DFT results

DFT-PBE gives ordered BaZr0.5Ti0.5O3 [Pmm2] (remark: doubtful) a mh* (harmonic average over directions) of 1.361 m_e. DFT-PBE gives Ti4ZnSiC2 [P-6m2] a V/N of 13.4 A^3/atom. optB88-vdW gives Hf2CN [Cm] (remark: doubtful: it includes the strain energy of another functional's geometry) a total energy with respect to the C2/m-ordered phase of -2.871 meV atom⁻¹. DFT-PBE predicts that Zr4ZnGeC2 [P-6m2] (under uniaxial strain of +1.2% in the [11-20] direction) has a D(E) averaged from about 0.2 eV below to about 0.2 eV above EF of 0.563 states/eV per atom, a total energy per atom referenced to zero strain of 1.132 meV atom⁻¹ and an axial stress under uniaxial loading (tensile positive) of 2.105 GPa. GW (G0W0 from LDA) gives 2H-WSe2 [P63/mmc] a calculated bandgap energy of 1.33 eV. Experimentally, WSe2 (P63/mmc) has a band gap of 1.35 eV (295 K, optical absorption and photoresponse). SevenNet-l3i5 (machine-learned potential) gives NbMoN2 [P3m1] a bulk elastic modulus of 322 GPa. PET-MAD-S 1.6 (machine-learned potential) gives B2S2Te [I4_1md] a shear modulus (VRH average) of 64.88 GPa, a Hill Young's modulus EH of 149.8 GPa, an elastic modulus C11 of 171.6 GPa, an elastic modulus C12 of 21.70 GPa, an elastic modulus C13 of 27.91 GPa and an elastic modulus C33 of 152.6 GPa. DFT-r2SCAN predicts that Sc3AlN4 [P-43m] (-1.5% uniaxial strain along [110]) has a V/N of 13.4 A^3/atom. GLLB-SC gives GaAl2N3 [Cm] (-3.6% [100] uniaxial strain, lateral dimensions fixed) a CBM effective mass of 0.29 m_e. DFT-r2SCAN predicts that ordered Hf0.5Ti0.5Te2 [P-4m2] has a mass density of 7.057 g/cm3, a mean nearest-neighbor separation of 2.846 Å, an a of 4.916 Å, a c of 7.175 Å and an avg. 1NN shell distance (Te site) of 3.270 Å. DFT-r2SCAN gives wurtzite MnN a D(E) averaged from about 0.2 eV below to about 0.2 eV above EF of 0.506 states/eV per atom, a Fermi-surface average of vF of 4.025 10⁵ m/s, a spin polarization P close to the Fermi level of 6.68 % and a maximum local spin moment of 2.215 μB. Experiment gives MnN (theta-MnN, tetragonally distorted NaCl type, I4/mmm) an ordered moment of 3.3 μB (for Mn, 300 K, neutron powder diffraction). DFT-PBE predicts that Cd5STe4 [I4/mmm] has a V/N of 27.5 A^3/atom. DFT-HSE06 gives a nanosheet of GaCl3 (constrained to the ScCl3 lattice) an ionization energy of 9.12 eV. MACE-MPA-0 (machine-learned potential) gives Ni2MnGa [Fm-3m] a shear modulus (VRH average) of 44.56 GPa, a Hill Young's modulus EH of 122.3 GPa, an elastic modulus C11 of 167.4 GPa, an elastic modulus C12 of 155.1 GPa, an elastic modulus C44 of 120.7 GPa and a Hill-averaged Poisson ratio of 0.372. Experimentally, it has a C11 of 136 GPa (L2_1), a C12 of 143 GPa (L2_1 austenite, single crystal, 300 K, near-stoichiometric, ultrasound) and a C44 of 102 GPa (L2_1). r2SCAN+rVV10 predicts that In2B3N3As2 [R3m] has a V/N of 12.9 A^3/atom. DFT-PBEsol predicts that ordered YSc0.5In0.5N2 [C2/m] (under uniaxial strain of +2.4% in the [001] direction) (remark: without LO-TO splitting) has a highest Γ-point phonon frequency of 562 cm⁻¹. DFT-PBEsol predicts that LuZr [Cm] (under uniaxial strain of -2.4% in the [010] direction) has a V/N of 24.3 A^3/atom. DFT-PBE gives RhSi [P2_1/c] (-1.5% biaxial strain in (100), no Poisson relaxation) (remark: doubtful) a D(E) averaged from about 0.2 eV below to about 0.2 eV above EF of 0.078 states/eV per atom and a total energy per atom referenced to zero strain of 9.790 meV atom⁻¹. DFT-PBE gives a nanosheet of MoSe2 (ε_biax = -0.5% in plane) an electron affinity (EA) of 3.79 eV. DFT-PBE gives MgInAlO4 [R3m] a θD from elastic constants of 551.1 K. AM05 predicts that Ba2AlTaO6 [Fm-3m] (remark: without LO-TO splitting) has a highest Γ-point phonon frequency of 776 cm⁻¹. rev-vdW-DF2 gives Sn4SeS3 [Pm] a ΔHf of -0.56 eV per atom. DFT-PBEsol gives PtAgCu2 [P2/m] (+2% biaxial strain in (001), no Poisson relaxation) a mean nearest-neighbor separation of 2.662 Å, a minimum distance from Pt to its nearest neighbors of 2.662 Å and a longest center-to-vertex distance in the Pt coordination polyhedron of 2.820 Å. DFT-PBE gives a sheet of TaS2 (-1% biaxial strain in its plane) a mean nearest-neighbor separation of 2.474 Å, a separation of the outermost nuclei along the surface normal of 3.093 Å, a minimum distance from Ta to its nearest neighbors of 2.474 Å and a longest center-to-vertex distance in the Ta coordination polyhedron of 2.474 Å.